CdAlSbTe (space group R3m) was studied in r2SCAN meta-GGA, where its calculated Kane energy of the transition across the least direct gap equals 9.51 eV.
MnAs2O6 (space group P-31m, No. 162) was studied in r2SCAN+U, where its volume equals 10.5 Å³ per atom.
ordered CdTe0.25Se0.75 (space group Pmm2, No. 25) was studied in r2SCAN meta-GGA, where its electronic permittivity by r2SCAN equals 6.85.
BaBiSb (space group P21/m, No. 11) was studied in r2SCAN meta-GGA, where its shear modulus equals 16 GPa and its Young's modulus equals 41 GPa.
Within r2SCAN+U, SrMnSeO6 (space group P312, No. 149) is found to have a formation energy of -1.83 eV per atom.
Within PBEsol+DMFT at 600 K with a fixed double counting, paramagnetic, delafossite CuFeO2 (space group R-3m) (double counting: fixed, kelvin: 600) is found to have a paramagnet's gap by DMFT of 0.0 eV, a paramagnet's largest lasting local moment along one axis by DMFT of 4.01 μB and a largest instantaneous local moment along one axis by DMFT of 4.07 μB. As measured, CuFeO2 (delafossite, R-3m) has a band gap of 1.5 eV.
Within DD-RSH-CAM with spin-orbit coupling, Mg2CdO3 (space group P-3m1, No. 164) is found to have a calculated excess of the least direct gap over the band gap by DD-RSH-CAM of 0.19 eV.
BaMg2Sb2 (space group P-3m1, No. 164) was studied in r2SCAN+U, where its volume equals 32.6 Å³ per atom. In the lab, it shows a volume of 31.92 Å³/atom (diffraction).
Pm2Se3 (space group Pnma, No. 62) was studied in r2SCAN meta-GGA, where its bulk modulus equals 69 GPa.
FeCo3Ni3 (space group P63/m) was studied in r2SCAN meta-GGA, where its volume equals 10.7 Å³ per atom.
Within r2SCAN+U, NiMnO2F2 (space group P2/c, No. 13) (remark: without scattering by spins) is found to have a lattice thermal conductivity along a at 300 K by the Boltzmann equation in r2SCAN+U of 13.34 W/(m K), a lattice thermal conductivity along b at 300 K by the Boltzmann equation in r2SCAN+U of 13.96 W/(m K), a lattice thermal conductivity along c at 300 K by the Boltzmann equation in r2SCAN+U of 19.22 W/(m K), a lattice thermal conductivity in its best direction at 300 K by the Boltzmann equation in r2SCAN+U of 19.24 W/(m K) and a mean lattice thermal conductivity with one isotope of each element at 300 K by the Boltzmann equation in r2SCAN+U of 15.71 W/(m K).
CaHg5In2 (space group I4/mmm) was studied in r2SCAN meta-GGA, where its volume equals 25.1 Å³ per atom.
KBaGdMo3O12 (space group Cc, No. 9) was studied in HSE06, on the structure from r2SCAN+U, where its electronic permittivity equals 3.39.
Within G₀W₀@r2SCAN, zinc-blende CdSe (space group F-43m) (gap: G0W0, wavelength: 589, thickness: 50) is found to have a calculated band gap by G0W0 to which the spectrum is moved of 1.73 eV. In the lab, CdSe (F-43m) shows a band gap of 1.7 eV (sphalerite, 300 K, direct).
a (110)-oriented Fe4CoSi surface (space group P4/mmm, No. 123) was studied in r2SCAN meta-GGA, where its work function equals 4.80 eV.
Within r2SCAN meta-GGA, TmSc(BO3)2 (space group R-3, No. 148) is found to have a lattice thermal conductivity along a at 300 K by the Boltzmann equation in r2SCAN of 9.25 W/(m K), a lattice thermal conductivity along b at 300 K by the Boltzmann equation in r2SCAN of 9.25 W/(m K), a lattice thermal conductivity along c at 300 K by the Boltzmann equation in r2SCAN of 7.85 W/(m K), a free path beyond which half of the heat is carried at 300 K by the Boltzmann equation in r2SCAN of 61.8 nm, a mean lattice thermal conductivity with one isotope of each element at 300 K by the Boltzmann equation in r2SCAN of 8.90 W/(m K) and a share of the heat-carrying phonons' scattering that is by four-phonon collisions at 300 K by the Boltzmann equation in r2SCAN of 4.1 %.